Computed values

When Sc4InAl2N7 in No. 166 is calculated with PBEsol, the calculated smallest valence-to-conduction band gap at the same k-point is 1.495 eV.
When Rb2SnPo2 in No. 72 is calculated with HSE06, the calculated smallest valence-to-conduction band gap at the same k-point is 1.394 eV.
When NaScTe2 in No. 166 is calculated with PBEsol, the calculated smallest valence-to-conduction band gap at the same k-point is 1.161 eV.
We ran HSE06 on Hf4Te3Se5 in No. 6 and found that its calculated smallest valence-to-conduction band gap at the same k-point is 0.728 eV.
When SrO2 in C2/c (+2.25% shear strain between [010] and [001]) is calculated with M06-SX, the calculated smallest valence-to-conduction band gap at the same k-point is 5.948 eV.
We ran r2SCAN+D3(BJ) on C4H12F4O2Se2Sn2 in P-1 (at 1.5 GPa) and found that its calculated smallest valence-to-conduction band gap at the same k-point is 4.122 eV.
We ran rev-vdW-DF2 on B2ClBr5 in Pm (at 2 GPa) and found that its calculated smallest valence-to-conduction band gap at the same k-point is 3.558 eV.
When Zn3S2Se in No. 186 (at a pressure of 2 GPa) is calculated with evGW@r2SCAN, the calculated smallest valence-to-conduction band gap at the same k-point is 3.480 eV and the median photon energy of the optical transitions is 7.927 eV.
When In2GaBP4 in No. 121 (cell parameters taken from In2GaBAs4) is calculated with PBEsol0, the calculated smallest valence-to-conduction band gap at the same k-point is 1.759 eV.
We ran HSE06 on NaH6PO6 in P212121 (at 7.5 GPa) and found that its calculated smallest valence-to-conduction band gap at the same k-point is 7.984 eV.
We ran r2SCAN0 on silicon tetrachloride (SiCl4) in No. 217 (at a pressure of 0.5 GPa) and found that its calculated smallest valence-to-conduction band gap at the same k-point is 8.673 eV.
When RbSr2BiO5 in Immm is calculated with DD-RSH-CAM, the calculated smallest valence-to-conduction band gap at the same k-point is 4.417 eV.
When LaAlSiO in P63mc (at 7.5 GPa) is calculated with r2SCAN+D3(BJ), the calculated smallest valence-to-conduction band gap at the same k-point is 1.235 eV.
When LuHO2 in No. 11 (cell parameters taken from DyHO2) is calculated with HSE06, the calculated smallest valence-to-conduction band gap at the same k-point is 5.404 eV.
When Ruddlesden–Popper Sr3Ti2O7 is calculated with r2SCAN-L, the calculated smallest valence-to-conduction band gap at the same k-point is 2.351 eV.
When Li2ZnGeS4 in No. 31 is calculated with mTASK, the calculated smallest valence-to-conduction band gap at the same k-point is 3.996 eV. In experiments on Li2ZnGeS4 (β, monoclinic, Pc), the band gap is 3.49 eV.
We ran HSE06 on GaAlSTeSe in No. 1 (-1.5% biaxial strain parallel to (100)) and found that its calculated smallest valence-to-conduction band gap at the same k-point is 2.861 eV and its median photon energy of the optical transitions is 6.073 eV.
When In2ZrCl6 in No. 162 is calculated with HSE06, the calculated smallest valence-to-conduction band gap at the same k-point is 3.009 eV.
We ran HISS on SrPtH4 in Immm and found that its calculated smallest valence-to-conduction band gap at the same k-point is 3.319 eV, its directionally averaged hole effective mass (harmonic mean) is 0.571 m_e, its Voigt–Reuss–Hill shear modulus is 18.93 GPa, its aggregate Young's modulus Y (VRH) is 49.34 GPa, its polycrystalline Poisson's ratio ν (Hill average) is 0.304 and its longitudinal wave speed cL in a polycrystal is 3.230 km/s.
When SrCaS2O8 in R-3 is calculated with HSE06, the calculated smallest valence-to-conduction band gap at the same k-point is 8.071 eV and the directionally averaged hole effective mass (harmonic mean) is 2.863 m_e.
When ε-molybdenum(VI) oxide is calculated with LDA, the calculated smallest valence-to-conduction band gap at the same k-point is 2.727 eV. Measurements on MoO3 (orthorhombic alpha-MoO3, Pnma) find a smallest direct gap of 3.2 eV (nanostructure, diffuse reflectance spectroscopy).
We ran GW (G0W0@r2SCAN) on CuNbO3 in No. 14 (+2% equibiaxial strain in (001), other strain components zero) and found that its calculated smallest valence-to-conduction band gap at the same k-point is 1.438 eV and its median photon energy of the optical transitions is 4.986 eV. As measured, unstrained CuNbO3 (C2/m) has a smallest direct gap of 2.09 eV (powder, diffuse reflectance).
We ran TM on SnSiC4N8 in No. 215 and found that its calculated smallest valence-to-conduction band gap at the same k-point is 3.929 eV.
When Mg3WN4 in No. 12 is calculated with RS-DDH, the calculated smallest valence-to-conduction band gap at the same k-point is 4.042 eV.
When NaBrF in No. 139 (cell parameters taken from NaClF) is calculated with HSE06, the calculated smallest valence-to-conduction band gap at the same k-point is 2.250 eV and the directionally averaged hole effective mass (harmonic mean) is 0.956 m_e.
When LuGa2Al4P7 in No. 44 (at a pressure of 2 GPa) is calculated with r²SCAN, the calculated smallest valence-to-conduction band gap at the same k-point is 1.522 eV.
We ran r2SCAN+rVV10+SOC on C2I4O2Pt2 in C2/c and found that its calculated smallest valence-to-conduction band gap at the same k-point is 1.794 eV.
We ran LAK on SnGeO3 in No. 63 and found that its calculated smallest valence-to-conduction band gap at the same k-point is 0.638 eV.
We ran HSE06 on Sr2ZnSb2 in Cmc21 and found that its calculated smallest valence-to-conduction band gap at the same k-point is 1.148 eV.
When zinc diphosphide (ZnP2) in No. 160 (cell parameters taken from HgP2) is calculated with LDA (remark: doubtful: the gap is so narrow that the bands may be crossed or inverted), the calculated smallest valence-to-conduction band gap at the same k-point is 0.766 eV. Experimentally, unstrained ZnP2 (P41212) has a smallest direct gap of 2.46 eV (optical spectra).
We ran rVV10 on Sb4TeSe3I4 in No. 156 and found that its calculated smallest valence-to-conduction band gap at the same k-point is 0.997 eV.
We ran SG4 on Rb2O8IBr in No. 119 (at a pressure of 5 GPa) and found that its calculated smallest valence-to-conduction band gap at the same k-point is 2.366 eV.